Calculated properties

compound  space group  theory  cell volume per atom [Å3/atom]  observed
CaAl2O(BO3)2  R-3c, No. 167  r2SCAN meta-GGA  13.1  -
Sr2MgBiP  Cmc2_1, No. 36  r2SCAN+rVV10  30.2  -
Ba2Fe2As2N  C2/m  r2SCAN meta-GGA  22.1  -
C3H5N3O8  Cmc21  r2SCAN+rVV10  9.7  volume 10.48 Å³/atom (293 K, diffraction)
C16H8O9Sn3  P-1, No. 2  r2SCAN+rVV10  11.4  -
NpNi4Au  F-43m  r2SCAN meta-GGA  13.9  -
RbUOSe2  P2_1/m, No. 11  r2SCAN+rVV10  28.8  -
double perovskite Ca2InNbO6  -  r2SCAN meta-GGA  12.5  volume 12.52 Å³/atom (diffraction)